Crystal & Space group & System & Method & Remark & Result & measured \\
\hline
KInOS & Pmm2 & - & HSE06 & - & calculated band gap 1.2 eV & - \\
MnFePtCo & Pmmm & - & PBE & - & electronic density of states near the Fermi level (within about 0.4 eV) 1.191 states/eV per atom; largest single-site spin moment (m_max) 3.010 Bohr magnetons & - \\
paraelectric LiTaO₃ & - & at 16 GPa & PBE & - & hole eff. mass (directional harmonic avg.) 0.696 m0 & - \\
ordered Ta₀.₅Nb₀.₅N & Cm & -3% (010) biaxial strain, out-of-plane dimension fixed & r²SCAN & - & electronic density of states near the Fermi level (within about 0.4 eV) 0.439 states/eV per atom; E_strained − E_unstrained 40.49 meV per atom; avg. in-plane stress (+ = tension) -17.26 GPa & - \\
pyrite-type RhTe₂ & - & - & LDA & - & electronic density of states near the Fermi level (within about 0.4 eV) 0.652 states/eV per atom & - \\
CsW2O6 & Fd-3m & - & AM05 & - & electronic density of states near the Fermi level (within about 0.4 eV) 0.505 states/eV per atom & - \\
CoIrNi₂Si₈ & R3̄m & ε_[0001] = +2%, uniaxial & PBE & - & electronic density of states near the Fermi level (within about 0.4 eV) 0.215 states/eV per atom & - \\
Cd₂HgS₃ & P3m1 & +1% biaxial strain parallel to (0001) & PBE & - & unit-cell edge length a 4.255 Å; lattice parameter c 10.22 Å; density ρ 5.407 g/cm^3; average nearest-neighbor distance ⟨dNN⟩ 2.582 Å; minimum first-shell distance around Cd 2.575 Å; longest center-to-vertex distance in the Cd coordination polyhedron 2.586 Å & - \\
BiAlO₃ & R3̄c & - & HSE06@PBE & - & calculated band gap 3.6 eV & - \\
Ga₅AlP₃As₃ & Pm & - & PBE & - & unit-cell edge length a 5.614 Å; unit-cell edge length b 3.979 Å; lattice parameter c 11.94 Å; density ρ 4.318 g/cm^3; average nearest-neighbor distance ⟨dNN⟩ 2.408 Å; cell angle beta (conventional cell) 90.00 deg & - \\
Al₆PAs₂Sb₃ & P3m1 & +2.25% biaxial strain parallel to (0001) & PBEsol & without LO-TO splitting & ω_max(Γ) 415 cm^-1 & - \\
ordered Mg₀.₅Zn₀.₅O & Cm & ordering with Cm symmetry, 44% of pairs unlike & PBE0@PBE & - & calculated band gap 4.2 eV & Mg0.5Zn0.5O (alloy): band gap = 4.5 eV (film) \\
FePtPdNi & Pmmm & +1.5% biaxial strain parallel to (010) & LAK & - & magnetization M 1.3 μB/atom & - \\
SrHfS₃ & Pm3̄m & - & LDA & - & cell volume per atom 23 Å^3/atom & - \\
4H-SiC & - & +1% biaxial strain parallel to (101̄0) & PBE & - & calculated smallest valence-to-conduction band gap at the same k-point 3.298 eV & unstrained SiC (3C, F-43m): smallest direct gap = 6.0 eV (298 K) \\
ordered Hf₀.₅Zr₀.₂₅Ti₀.₂₅O₂ & C222 & ε_[001] = +1.6%, uniaxial & r²SCAN & - & longest center-to-vertex distance in the Ti coordination polyhedron 2.035 Å; strain averaged over the two transverse directions -0.667 % & - \\
ordered W₀.₂₅Mo₀.₇₅Se₂ & P6̄m2 & +0.5% biaxial strain parallel to (0001) & r²SCAN & - & calculated band gap 0.9 eV & - \\
ordered Hf₀.₅Ti₀.₅SeTe & - & 2D sheet, ε = +1.5% along the shortest lattice translation, zero transverse strain & PBE & - & average nearest-neighbor distance ⟨dNN⟩ 2.673 Å; thickness d from the bottommost to the topmost atom 3.327 Å; minimum first-shell distance around Hf 2.631 Å; longest center-to-vertex distance in the Hf coordination polyhedron 2.913 Å & - \\
TaNb₂C₃ & Immm & constrained to the TaNb₂N₃ lattice & r2SCAN+rVV10 & - & electronic density of states near the Fermi level (within about 0.2 eV) 0.303 states/eV per atom & - \\
ZrAl₈ & I4/mmm & - & PBE & - & density ρ 3.304 g/cm^3; average nearest-neighbor distance ⟨dNN⟩ 2.850 Å; unit-cell edge length a 8.762 Å; lattice parameter c 4.021 Å; average distance from the Al site to its 12 nearest neighbors 2.892 Å & - \\
calcite-type ScBO₃ & R3̄c & - & PBEsol & - & density ρ 3.468 g/cm^3; average nearest-neighbor distance ⟨dNN⟩ 1.530 Å; unit-cell edge length a 4.757 Å; lattice parameter c 15.21 Å; average distance from the Sc site to its 6 nearest neighbors 2.118 Å & density = 3.45 g/cm³ (calcite type), a = 4.754, c = 15.277 Å (powder, X-ray diffraction at ambient conditions) \\
Ni & Fm-3m & - & PBEsol & - & electronic density of states near the Fermi level (within about 0.2 eV) 1.657 states/eV per atom; ⟨vF⟩ 2.851 10⁵ m/s; electron spin polarization in an energy window around EF -79.52 %; arithmetic mean of the Voigt and Reuss shear moduli 107.5 GPa; Hill Young's modulus EH 278.7 GPa; elastic stiffness constant C11 317.5 GPa & shear modulus = 80 GPa, Young's modulus = 200 GPa (fcc, 298 K), C11 = 245 GPa (single crystal, 300 K) \\
D022 NbNi₃ & - & - & PBE & - & cell volume per atom 12 Å^3/atom & volume = 12.14 Å³/atom (diffraction) \\
LiBeAs & P4/nmm & ε_[100] = +1%, uniaxial & PBE & - & hole eff. mass (directional harmonic avg.) 0.288 m0 & - \\